Calculated properties

As measured, unstrained Ba2YNbO6 (Fm-3m) has a highest zone-centre phonon of 806 cm⁻¹ (powder, Raman). PET-OMAD-S (machine-learned potential) gives cubic double perovskite BYNO ((001) in-plane biaxial strain of +2.4%, no out-of-plane cell relaxation) (remark: without LO-TO splitting) a highest Γ-point phonon frequency of 746 cm⁻¹.
LDA predicts that Ni2CoIn2 (P3m1) has an electronic DOS in a window of about ±0.2 eV centered on the Fermi energy of 1.258 states/eV per atom, a spin polarization near the Fermi level of -56.61 % and a maximum site-projected spin moment of 1.078 μ_B.
r2SCANh predicts that xenon dichloride (XeCl2) (I4/mmm) has a theoretical E_gap of 4.30 eV.
HSE gives ZnHg3Pb2S6 (P3m1) a ΔH_f of -0.34 eV atom⁻¹.
PBEsol+DMFT predicts that mu-Nb6Co7 (R-3m) (at 20 GPa) has a largest long-lived d-shell local moment in the paramagnetic state of 0.382 μ_B, a largest unscreened (instantaneous) d-shell local moment of 1.742 μ_B and a ratio of the quasiparticle effective mass to the band mass of 1.311.
SOGGA11-X gives Na2CdSiSeS3 (Cmm2) a theoretical E_gap of 5.17 eV.
OFR2 gives AlHf2 (I4/mmm) a ΔH_f of -0.27 eV atom⁻¹.
r²SCAN gives tellurium dioxide (TeO2) (Ima2) an electron band mass of 0.54 m0.
LDA predicts that InMgB4 (P6/mmm) has an electronic DOS in a window of about ±0.2 eV centered on the Fermi energy of 0.187 states/eV per atom.
MACE-MPA-0 (machine-learned potential) predicts that Ga3In2P4As (Cm) (+1% uniaxial strain parallel to [100]) has a strain energy of 0.772 meV atom⁻¹ and a σ_uniaxial (tensile > 0) of 1.044 GPa.
r2SCAN+rVV10 predicts that 1T-tantalum disulfide (P-3m1) has an electronic DOS in a window of about ±0.2 eV centered on the Fermi energy of 0.506 states/eV per atom and a mean Fermi speed of 5.308 10⁵ m/s.
vdW-DF3-opt2 gives BeMg5SSe5 (R3) a direction-averaged hole mass m_h (harmonic mean) of 0.599 m0.
PET-MAD-S 1.6 (machine-learned potential) predicts that GaAlSc3N5 (Imm2) has a volume of 10.4 Å³/atom.
r²SCAN gives Ni3Pd2PtFe4 (P4mm) a ΔH_f of -0.09 eV atom⁻¹.
GGA-PBEsol gives Pt3Co4 (I4/mmm) (remark: doubtful: the cell is unstable against strain in DFT) a compression modulus of 255 GPa.
PBE0 gives Sn3SiS4Se4 (P2/m) (+0.75% biaxial strain parallel to (100)) a theoretical lowest direct band-gap energy E_dir of 2.374 eV.
TM predicts that NbTe4 (P4/mcc) (+1.5% uniaxial strain along [001]) has a strain energy of 1.531 meV atom⁻¹ and a σ_uniaxial (tensile > 0) of 1.268 GPa.
LAK predicts that Ni2Pd3La (P6/mmm) (remark: doubtful: it includes the strain energy of another functional's geometry) has a ΔH_f of -0.32 eV atom⁻¹.
GGA-PBEsol predicts that CuLi3Cl4 (R3m) has an elastic-constant Debye temperature T_D of 237.0 K.
LDA gives Sn3CdS4 (Pm-3m) (-2.4% biaxial strain in the (001) plane) a volume of 21.2 Å³/atom.
HSE gives VNbLi2Se4 (P-6m2) an electron band mass of 0.59 m0.
Experiment gives unstrained LiNO3 (G0_1 type, R-3c) a = 4.68, c = 15.23 Å. Experiment gives unstrained LiNO3 (hexagonal, R-3c) a density of 2.38 g/cm³. GGA-PBEsol gives LiNO3 (R-3c) (+1.5% uniaxial strain along [1-100]) a unit cell dimension a of 4.737 Å, a c lattice constant of 14.85 Å, a volumetric mass density of 2.403 g cm⁻³, an average nearest-neighbor distance of 1.433 Å, a shortest bond length from N to its first coordination sphere of 1.261 Å and a longest N–X distance (X = first-shell neighbor) of 1.261 Å.
GGA-PBEsol gives Gd6As2P3Te (C2/m) a volume of 24.2 Å³/atom.
SCC-DFTB+LJ (tight binding) gives C44H34N2S6 (P-1) an electron band mass of 0.50 m0.